Simulation summary

Cu4TiS4 (space group I-42m) / HSEsol / calculated smallest direct gap 2.76 eV / D_calc 4.68 g/cm³ / formation energy with respect to competing phases -62 meV atom⁻¹
TlCaF3 (space group R3m) / HSE06 / calculated smallest direct gap 5.80 eV / D_calc 5.49 g/cm³
K2CuP (space group Cmcm) / HSE06 / calculated smallest direct gap 1.99 eV
Cu2MgI4 (space group I-42m) / HSE06 / calculated smallest direct gap 3.41 eV
K2CaSi4 (space group P21/m), no spin / r2SCAN / calculated smallest direct gap 1.87 eV
NaAlVF6 (space group Imma) / HSE06 / calculated smallest direct gap 3.54 eV
Nb2B3Br15 (space group P3) / HSE06 / calculated smallest direct gap 1.68 eV
MnO2 (space group P-3) / r2SCAN+U / calculated smallest direct gap 1.06 eV [experiment: MnO2 (P42/mnm): band gap = 0.26 eV (powder)]
CuZn2GaSe4 (space group Pmn2_1) / HSE06 / calculated smallest direct gap 1.88 eV
PbCu2O4 (space group I4_1/a) / r2SCAN / calculated smallest direct gap 0.11 eV
Na2CdGe2S6 (space group Cc) / r2SCANh / calculated smallest direct gap 3.47 eV / D_calc 3.08 g/cm³ / formation energy with respect to competing phases -3 meV atom⁻¹ [experiment: density = 3.121 g/cm³ (monoclinic, calculated from X-ray cell)]
Li3CuCl4 (space group P-43m) / HSE06 / calculated smallest direct gap 4.61 eV
RbPbBiF6 (space group I4mm) / HSEsol / calculated smallest direct gap 5.20 eV / D_calc 6.59 g/cm³ / formation energy with respect to competing phases 33 meV atom⁻¹
alpha-quartz SiO2 (space group P3121) / PBE / calculated smallest direct gap 5.98 eV [experiment: SiO2 (P42/mnm): optical gap = 8.75 eV (single crystal, 290 K, optical absorption threshold)]
Ag2WO4 (space group Cm) / HSE06 / calculated smallest direct gap 2.26 eV / D_calc 7.59 g/cm³ [experiment: Ag2WO4 (Fd-3m): band gap = 3.21 eV (powder, diffuse reflectance); Ag2WO4 (high-temperature, Pnn2): density = 7.88 g/cm³]
Rb2CrCl4 (space group I4/mmm) / HSE06 / calculated smallest direct gap 1.95 eV